Computed values

GGA-PBE run on V6Cu2CO (P4/mmm), +3% biaxial strain in the (001) plane finished: volume = 12.5 Å^3/atom
PET-OMat-S (machine-learned potential) run on Si2N2O (Cmc21), -1% biaxial strain in the (010) plane finished: volume = 12.0 Å^3/atom [experiment: unstrained Si2N2O (Cmc21): volume = 11.76 Å³/atom (diffraction)]
GGA-PBEsol run on Na2Be3S4 (P-6m2), biaxial ε∥ = -1.2%, (0001) plane finished: volume = 19.5 Å^3/atom
GGA-PBEsol run on Sn2Pb3Si3 (P3m1) finished: volume = 30.6 Å^3/atom